First-principles data

[r2SCAN] hexagonal TaSnSe2 (P63/mmc, #194): unit cell dimension a = 3.435 Å, c-axis length = 18.47 Å, density ρ = 8.052 g/cm³, nearest-neighbor distance averaged over all atoms = 2.679 Å [expt.: a = 3.42, c = 18.38 Å (powder X-ray diffraction)]
[PBEsol] CrAu3 (I4/mmm): unit cell dimension a = 4.068 Å, c-axis length = 7.884 Å, density ρ = 16.36 g/cm³, nearest-neighbor distance averaged over all atoms = 2.832 Å
[HSE06] trigonal Na2SrSe2 (P-3m1, #164): unit cell dimension a = 4.616 Å, c-axis length = 7.528 Å, density ρ = 3.485 g/cm³, nearest-neighbor distance averaged over all atoms = 2.929 Å, min. Se–1NN distance = 2.866 Å, maximum first-shell Se–neighbour separation r_max = 3.184 Å
[r2SCAN] rhombohedral Ni3InSnS2 (R-3m, #166), -0.75% biaxial strain parallel to (0001): unit cell dimension a = 5.357 Å, c-axis length = 13.40 Å, density ρ = 7.086 g/cm³, nearest-neighbor distance averaged over all atoms = 2.319 Å, min. In–1NN distance = 2.717 Å, maximum first-shell In–neighbour separation r_max = 2.717 Å
[r²SCAN+D3(BJ)] trigonal ordered Hf0.2Ti0.8S2 (P-3m1, #164), -3% biaxial strain parallel to (0001): unit cell dimension a = 3.350 Å, c-axis length = 28.93 Å, density ρ = 4.077 g/cm³, nearest-neighbor distance averaged over all atoms = 2.418 Å, min. Hf–1NN distance = 2.478 Å, maximum first-shell Hf–neighbour separation r_max = 2.478 Å
[r²SCAN+D3(BJ)] trigonal Ti3STe5 (P3m1, #156), +1% biaxial strain parallel to (0001): unit cell dimension a = 3.736 Å, c-axis length = 19.49 Å, density ρ = 5.734 g/cm³, nearest-neighbor distance averaged over all atoms = 2.693 Å, min. Te–1NN distance = 2.755 Å, maximum first-shell Te–neighbour separation r_max = 2.815 Å
[HSE06+D3] C7H9N (Fdd2), at 2 GPa: unit cell dimension a = 12.94 Å, b lattice parameter = 14.04 Å, c-axis length = 6.002 Å, density ρ = 1.305 g/cm³, nearest-neighbor distance averaged over all atoms = 1.129 Å, min. H–1NN distance = 1.080 Å [expt.: C7H9N (Fdd2): a = 13.782, b = 14.805, c = 6.317 Å (120 K, diffraction, on the paper's own axes)]
[HSE06] scheelite-type PbWO4 (I41/a), +0.5% uniaxial strain along [001]: unit cell dimension a = 5.495 Å, c-axis length = 12.17 Å, density ρ = 8.223 g/cm³, nearest-neighbor distance averaged over all atoms = 1.928 Å, min. O–1NN distance = 1.786 Å, maximum first-shell O–neighbour separation r_max = 1.786 Å [expt.: unstrained PbWO4 (I41/a): a = 5.432, c = 12.048 Å (290 K, diffraction), density = 8.46 g/cm³ (given as specific gravity)]
[r2SCAN] Ta8Ni (I4/mmm): unit cell dimension a = 9.581 Å, c-axis length = 3.377 Å, density ρ = 16.14 g/cm³, nearest-neighbor distance averaged over all atoms = 2.791 Å
[r2SCAN] tetragonal WMn2Ge (P4/mmm, #123), +0.75% biaxial strain parallel to (001): unit cell dimension a = 2.998 Å, c-axis length = 5.647 Å, density ρ = 11.99 g/cm³, nearest-neighbor distance averaged over all atoms = 2.542 Å, min. Mn–1NN distance = 2.537 Å, maximum first-shell Mn–neighbour separation r_max = 2.998 Å
[r2SCAN] Zr8Cu2AsP (P4/m), at 5 GPa: unit cell dimension a = 6.443 Å, c-axis length = 10.69 Å, density ρ = 7.204 g/cm³, nearest-neighbor distance averaged over all atoms = 2.724 Å, min. Zr–1NN distance = 2.737 Å, maximum first-shell Zr–neighbour separation r_max = 3.484 Å
[PBEsol] Ti6CrSb2 (Amm2), at 3 GPa: unit cell dimension a = 3.343 Å, b lattice parameter = 12.52 Å, c-axis length = 7.212 Å, density ρ = 6.413 g/cm³, nearest-neighbor distance averaged over all atoms = 2.619 Å, min. Cr–1NN distance = 2.413 Å
[r2SCAN] orthorhombic Pd4Ag5 (Immm, #71), +3% biaxial strain parallel to (100): unit cell dimension a = 2.786 Å, b lattice parameter = 8.792 Å, c-axis length = 12.26 Å, density ρ = 10.67 g/cm³, nearest-neighbor distance averaged over all atoms = 2.786 Å, min. Ag–1NN distance = 2.786 Å
[HSE06+D3] C4H10 (P21/c), at 4 GPa: unit cell dimension a = 5.258 Å, b lattice parameter = 4.773 Å, c-axis length = 7.005 Å, density ρ = 1.131 g/cm³, nearest-neighbor distance averaged over all atoms = 1.089 Å, min. H–1NN distance = 1.087 Å [expt.: C4H10 (P21/c): a = 5.708, b = 5.174, c = 7.87 Å (65 K, neutron powder diffraction, on the paper's own axes)]
[r²SCAN+D3(BJ)] triclinic C9H5F3MoO3 (P1, #1), at 2 GPa: unit cell dimension a = 6.105 Å, b lattice parameter = 6.193 Å, c-axis length = 6.528 Å, density ρ = 2.375 g/cm³, nearest-neighbor distance averaged over all atoms = 1.194 Å, min. H–1NN distance = 1.074 Å [expt.: C9H5F3MoO3 (P1): a = 6.453, b = 6.544, c = 6.785 Å (single crystal, 123 K, single-crystal X-ray diffraction, on the paper's own axes)]
[r2SCAN] rhombohedral La2Rh3Zn (R-3m, #166): unit cell dimension a = 5.735 Å, c-axis length = 11.95 Å, density ρ = 9.540 g/cm³, nearest-neighbor distance averaged over all atoms = 2.691 Å
[r2SCAN] Mn2AlB2 MAB phase (Cmmm, #65), +1.2% biaxial strain parallel to (001): unit cell dimension a = 2.903 Å, b lattice parameter = 11.17 Å, c-axis length = 2.800 Å, density ρ = 5.795 g/cm³, nearest-neighbor distance averaged over all atoms = 2.010 Å, min. B–1NN distance = 1.757 Å [expt.: Mn2AlB2 (orthorhombic Fe2AlB2-type MAB phase, Cmmm): a = 2.919, b = 11.06, c = 2.901 Å (ceramic, XRD Rietveld refinement, on the paper's own axes)]
[r2SCAN] orthorhombic Pd2CdIn5 (Amm2, #38), at 2 GPa: unit cell dimension a = 8.730 Å, b lattice parameter = 3.856 Å, c-axis length = 9.902 Å, density ρ = 8.960 g/cm³, nearest-neighbor distance averaged over all atoms = 2.788 Å, min. Cd–1NN distance = 2.838 Å
[PBEsol] tetragonal SrMnP (P4/nmm, #129), at 3 GPa: unit cell dimension a = 3.714 Å, c-axis length = 8.763 Å, density ρ = 4.768 g/cm³, nearest-neighbor distance averaged over all atoms = 2.508 Å, min. Sr–1NN distance = 3.003 Å, maximum first-shell Sr–neighbour separation r_max = 3.315 Å
[rVV10] triclinic BiSe2 (P-1, #2), at 4 GPa: unit cell dimension a = 4.031 Å, b lattice parameter = 5.671 Å, c-axis length = 7.746 Å, density ρ = 7.479 g/cm³, nearest-neighbor distance averaged over all atoms = 2.654 Å, min. Bi–1NN distance = 2.755 Å
[r2SCAN] W2MoCo3 (Pmm2): unit cell dimension a = 2.671 Å, b lattice parameter = 3.537 Å, c-axis length = 8.239 Å, density ρ = 13.66 g/cm³, nearest-neighbor distance averaged over all atoms = 2.545 Å, min. Mo–1NN distance = 2.602 Å
[r2SCAN] Cu3SbSe4 (I-42m), -1.5% biaxial strain in the (110) plane: unit cell dimension a = 5.665 Å, c-axis length = 11.12 Å, density ρ = 5.848 g/cm³, nearest-neighbor distance averaged over all atoms = 2.412 Å, min. Sb–1NN distance = 2.590 Å, maximum first-shell Sb–neighbour separation r_max = 2.611 Å [expt.: unstrained Cu3SbSe4 (I-42m): density = 6 g/cm³ (298 K, pycnometric); unstrained Cu3SbSe4 (tetragonal, I-42m): a = 5.654, c = 11.256 Å]
[r2SCAN] Cu2ZnSiO2Se2 (Fmm2), at 8 GPa: unit cell dimension a = 6.985 Å, b lattice parameter = 7.191 Å, c-axis length = 9.195 Å, density ρ = 5.904 g/cm³, nearest-neighbor distance averaged over all atoms = 1.950 Å, mean bond length between the O site and its 4 nearest neighbours = 1.970 Å
[r²SCAN+D3(BJ)] trigonal HfSnS2Te2 (P-3m1, #164): unit cell dimension a = 3.798 Å, c-axis length = 12.64 Å, density ρ = 6.482 g/cm³, nearest-neighbor distance averaged over all atoms = 2.731 Å
[PBEsol] Co2NiGeSi2 (P4/mmm): unit cell dimension a = 2.757 Å, c-axis length = 8.798 Å, density ρ = 7.580 g/cm³, nearest-neighbor distance averaged over all atoms = 2.393 Å
[HSE06] triclinic Ag2AlGaSTe3 (P1, #1): unit cell dimension a = 6.169 Å, b lattice parameter = 6.291 Å, c-axis length = 7.224 Å, density ρ = 5.347 g/cm³, nearest-neighbor distance averaged over all atoms = 2.492 Å
[r2SCAN] monoclinic Ga2AlSb3 (Cm, #8): unit cell dimension a = 18.92 Å, b lattice parameter = 4.355 Å, c-axis length = 8.709 Å, density ρ = 5.057 g/cm³, nearest-neighbor distance averaged over all atoms = 2.660 Å, ∠(a, c) of the conventional cell = 103.3 deg
[HSE06] triclinic MgPb3TeS2Se (P1, #1), at 0.5 GPa: unit cell dimension a = 7.414 Å, b lattice parameter = 8.437 Å, c-axis length = 8.535 Å, density ρ = 6.983 g/cm³, nearest-neighbor distance averaged over all atoms = 2.761 Å, min. Te–1NN distance = 2.877 Å
[HSE06] InAl5As3P3 (P3m1): unit cell dimension a = 3.986 Å, c-axis length = 19.59 Å, density ρ = 3.496 g/cm³, nearest-neighbor distance averaged over all atoms = 2.411 Å, min. P–1NN distance = 2.370 Å, maximum first-shell P–neighbour separation r_max = 2.417 Å
[r2SCAN] SbNiCl6 (R-3), at 3 GPa: unit cell dimension a = 5.983 Å, c-axis length = 16.68 Å, density ρ = 3.787 g/cm³, nearest-neighbor distance averaged over all atoms = 2.378 Å, mean bond length between the Cl site and its 2 nearest neighbours = 2.435 Å
[r2SCAN] orthorhombic W2CoIr (Pmma, #51): unit cell dimension a = 4.394 Å, b lattice parameter = 10.79 Å, c-axis length = 4.726 Å, density ρ = 18.35 g/cm³, nearest-neighbor distance averaged over all atoms = 2.630 Å, min. Co–1NN distance = 2.578 Å
[r²SCAN+D3(BJ)] trigonal HfZrSe2Te2 (P-3m1, #164), +0.5% biaxial strain parallel to (0001): unit cell dimension a = 3.891 Å, c-axis length = 25.89 Å, density ρ = 6.679 g/cm³, nearest-neighbor distance averaged over all atoms = 2.751 Å, min. Te–1NN distance = 2.886 Å, maximum first-shell Te–neighbour separation r_max = 2.912 Å